## Sc6SiTe5 in C2/m, (010) surface, 12.2 Å film
GGA-PBEsol results
work function: 3.45 eV

## TaRuCu2 in I4/mmm, (1 0 0) surface plane, 5.4 Å film
r²SCAN results
work function: 4.58 eV

## Sc3As2S, thin (10-10)-oriented layer, about 10 Å thick ({211} on the underlying cubic axes)
LDA results
work function: 3.53 eV

## La3W2N6 in I4/mmm, (1 0 1) surface plane, 7.8 Å film
GGA-PBEsol results
work function: 3.00 eV

## IrB in P4/nmm, (100) surface, 12.8 Å film
r2SCAN+SOC results
work function: 5.06 eV

## Sc2Ge in P4/nmm, (0 0 1) surface plane, 14.8 Å film
HSE results
work function: 3.12 eV

## PtGe2 (platinum digermanide) in Fm-3m, (3 1 1) surface plane, 9.0 Å film
r2SCAN+SOC results
work function: 4.83 eV

## Co2Ni3 in R-3m, (10-11) surface plane, 8.4 Å film
r2SCAN+rVV10 results
work function: 4.66 eV

## TiAuAl, (11-20) film, about 11 Å thick
rev-vdW-DF2 results
work function: 4.73 eV

## Zr4Co in Ibam, (0 1 0) surface plane, 18.9 Å film
HSE results
work function: 3.53 eV

## Be4B (tetraberyllium boride) in P4/nmm, (1 0 0) surface plane, 8.3 Å film
HISS results
work function: 4.91 eV

## 1T'-tungsten(IV) telluride in P21/m, freestanding sheet, 2 layers
r2SCAN+D3(BJ) results
work function: 4.62 eV
experiment: WTe2 (Pmn21): work function 4.9 eV ((001) face, laser ARPES)

## ScZr2Zn3 in P4/mmm, (1 0 1) surface plane, 12.4 Å film
GGA-PBEsol results
work function: 3.69 eV

## Sc4Co in I4/m, (1 0 1) surface plane, 8.9 Å film
GGA-PBEsol results
work function: 2.96 eV

## Ir4Rh5Ni in P4/mmm, (1 1 0) surface plane, 5.7 Å film
HSE results
remark: doubtful
work function: 5.04 eV

## Nb4N5 in I4/m, (1 0 0) surface plane, 3.4 Å film
HSE results
work function: 3.03 eV

## LaFeSi2 in R-3m, (11-20) surface plane, 5.9 Å film
GGA-PBEsol results
remark: doubtful
work function: 3.82 eV

## Ta2WMn in Fm-3m, (1 1 0) surface plane, 11.1 Å film
r²SCAN results
remark: doubtful
work function: 4.80 eV

## TbScGe, thin (001)-oriented layer, about 8 Å thick, with Y for the outermost Tb
GGA-PBEsol results
work function: 2.68 eV

## MgAg2Cu in Fm-3m, (1 1 0) surface plane, 8.9 Å film
SOGGA results
remark: doubtful: the k-mesh, or the interpolation on it, may be too coarse
work function: 4.12 eV

## TaRu2Ge in I4/mmm, (1 0 0) surface plane, 4.1 Å film
HSE results
work function: 4.30 eV

## CrFeSb4 in P2/m, (1 1 0) surface plane, 8.3 Å film
GGA-PBEsol results
work function: 4.54 eV

## NbCuAl in I4mm, (1 1 0) surface plane, 16.2 Å film
GGA-PBEsol results
work function: 4.25 eV

## Ir3Co in P-6m2, (11-20) surface plane, 4.0 Å film
GGA-PBEsol results
work function: 5.03 eV

## V3Zn2N in P4132, (001) surface, 9.7 Å film
r2SCAN+rVV10 results
work function: 4.14 eV

## MgZr2Rh in P4mm, (1 1 0) surface plane, 9.1 Å film
WC results
work function: 3.48 eV

## V4AgS8 in I-4m2, (0 0 1) surface plane, 14.4 Å film
HSE results
work function: 5.89 eV

## Sc2ZrN2 in R-3m, (11-20) surface, 8.0 Å film
HSEsol results
work function: 3.11 eV

## Hf3Au5 in P4/mmm, (1 1 0) surface plane, 12.4 Å film
HSE results
work function: 4.49 eV

## AgCrTe2 in R-3m, (10-10) surface plane, 3.4 Å film
r²SCAN results
work function: 5.13 eV

## Ag5Cu4 in I4/mmm, (1 0 1) surface plane, 11.3 Å film
HSE results
work function: 4.09 eV

## Y3AgZn2 in P4/mmm, (1 0 1) surface plane, 13.4 Å film
GGA-PBEsol results
work function: 3.39 eV